Pb3Fe2(PO4)4 (P21/c): theory against experiment

Volume
- measured: 13.54 Å³/atom (diffraction)
- calculated, r2SCAN+U: 13.72 Å³/atom